Calculated properties

MnGa2PbO6 in P-6m2, #187 was studied in PET-OMat-S (machine-learned potential), where its mean atomic volume equals 12.6 Å3/atom.
Within PBE+D3(BJ), TiTaS3Te in P3m1, #156 is found to have a crystallographic density Dx of 6.231 g/cm³, a mean nearest-neighbor separation of 2.496 angstrom, a lattice constant a of 3.360 angstrom, a length of lattice vector c of 12.33 angstrom and a Ta-site bond length averaged over the 6 nearest neighbours of 2.480 angstrom.
2H-silicon carbide ((0001)-plane biaxial strain: +0.75%) was studied in GFN1-xTB (tight binding) (remark: without LO-TO splitting), where its highest phonon wavenumber at q = 0 (without LO–TO splitting) equals 708 cm-1. Experimentally, unstrained SiC (3C (zinc blende), F-43m) has a highest zone-centre phonon of 797.5 cm⁻¹ (292 K, FTIR reflectance).
Within PET-OMAD-S (machine-learned potential), fluorite titanium dioxide is found to have a mean atomic volume of 9.1 Å3/atom. In experiments on TiO2 (P42/mnm), the volume is 10.41 Å³/atom (diffraction).
Within DFT-LDA, Si2CGe in P3m1, #156 (under 8 GPa pressure) is found to have a density of states N(E) averaged over approximately EF ± 0.4 eV of 0.262 states/eV per atom.
Cd3TeS2 in Cmc21, #36 (under uniaxial strain of +3.6% in the [100] direction) was studied in r2SCAN meta-GGA, where its lattice constant a equals 13.44 angstrom, its cell length b equals 7.322 angstrom, its length of lattice vector c equals 6.979 angstrom, its crystallographic density Dx equals 5.117 g/cm³, its mean nearest-neighbor separation equals 2.608 angstrom and its shortest center-to-vertex distance in the Te coordination polyhedron equals 2.832 angstrom.
ordered Sn0.5Ge0.5 in P63/mmc, #194 was studied in GGA-PBE, where its lowest zone-center optical phonon frequency (negative if imaginary) equals 64.13 cm-1.
ordered PtGe0.5Si0.5 in Pmc21, #26 was studied in PET-OMAD-S (machine-learned potential), where its mean atomic volume equals 15.5 Å3/atom.
Within mBJ, ZrO2 in P42/nmc (-1.2% biaxial strain in the (110) plane) is found to have a calculated minimum vertical band gap of 4.993 eV. In experiments on ZrO2 (tetragonal, P42/nmc), the smallest direct gap is 5.87 eV (film, nanostructure, 5 nm layers in Al2O3 nanolaminate, Al2O3 absorption subtracted, optical transmission and reflection).
Within revPBE+SOC, MoP in P-6m2 (-2.4% biaxial strain in the (0001) plane) is found to have a density of states N(E) averaged over approximately EF ± 0.2 eV of 0.359 states/eV per atom and a mean carrier speed at the Fermi energy of 6.633 10⁵ m/s.
ordered PtS0.5Se1.5 in P3m1, #156 was studied in HSEsol, where its calculated E_gap equals 0.00 eV.
ordered Zr0.5Ti0.5H in Pmmm, #47 (under uniaxial strain of +3% in the [010] direction) was studied in AM05, where its mean atomic volume equals 11.4 Å3/atom.
Within GGA-PBE, CaTi2O5 in Pmmn, #59 (under 15 GPa pressure) is found to have a reciprocal of the direction-averaged inverse hole effective mass of 1.887 m_e.
TaWC in P3m1, #156 was studied in PET-OMat-S (machine-learned potential), where its lowest zone-center optical phonon frequency (negative if imaginary) equals 117.6 cm-1.
Within DFT-LDA, AlB3N4 in P-6m2, #187 is found to have a calculated E_gap of 2.21 eV.
zinc gallium selenide in Aem2, #39 was studied in PBE+D3(BJ), where its E_f equals -0.61 eV/atom.
ordered Mg0.75Zn0.25Se in P3m1, #156 (constrained to the Cd3ZnSe4 lattice) was studied in revTPSS, where its calculated E_gap equals 2.00 eV.
Within GGA-PBEsol, GaInO3 in R3c, #161 (remark: without LO-TO splitting) is found to have a highest phonon wavenumber at q = 0 (without LO–TO splitting) of 632 cm-1.
Within GGA-PBEsol, Mg2HfGeO6 in R3, #146 (under 4 GPa pressure) is found to have a lattice constant a of 5.102 angstrom, a length of lattice vector c of 13.64 angstrom, a crystallographic density Dx of 6.411 g/cm³, a mean nearest-neighbor separation of 1.940 angstrom and a Mg-site bond length averaged over the 6 nearest neighbours of 2.094 angstrom.
Within DFT-LDA, P2TeO8 in C2/m, #12 (remark: doubtful: it includes the strain energy of another functional's geometry) is found to have an E_f of -1.79 eV/atom.
Within PBE0@PBE, HfSn2SiO8 in Pm is found to have a calculated minimum vertical band gap of 4.499 eV.
GeHf5N8 in I-4 was studied in GGA-PBE, where its E_f equals -1.13 eV/atom.
Within r2SCAN meta-GGA, LiAu3 in I4/mmm, #139 is found to have an E_f of -0.38 eV/atom.
B2NP in P-6m2, #187 (under 2 GPa pressure) was studied in BLYP+D3(BJ), where its calculated minimum vertical band gap equals 0.512 eV.
Within MACE-MPA-0 (machine-learned potential), TiCrN2 in P2/m is found to have a B0 of 221 GPa.
Within GGA-PBE, Co4Hf4Ge7 in I4/mmm, #139 is found to have a net spin moment of 0.00 μB per atom.
YGaAlN3 in Imm2 was studied in PET-OMat-S (machine-learned potential), where its mean atomic volume equals 11.2 Å3/atom.
ordered CdS0.5Se0.5 in Pmc21, #26 (Pmc21-ordered, unlike-pair fraction 67%) was studied in PET-MAD-S 1.6 (machine-learned potential), where its mean atomic volume equals 27.0 Å3/atom.
Au6In4SnBi in C2/m, #12 ((010)-plane biaxial strain: -2.4%) was studied in GGA-PBE, where its density of states N(E) averaged over approximately EF ± 0.4 eV equals 0.404 states/eV per atom and its avg. in-plane stress (+ = tension) equals -1.743 GPa.
A sheet of W2Se3Te was studied in PET-OMAD-S (machine-learned potential), where its E_f equals -0.43 eV/atom.
SnSi5Ge6 in Cm was studied in GGA-PBEsol (remark: doubtful: the gap is so narrow that the bands may be inverted), where its reciprocal of the direction-averaged inverse hole effective mass equals 0.120 m_e.
Within LDA (VWN), a 2D sheet of MnBiSbTe4 is found to have a net spin moment of 0.71 μB per atom.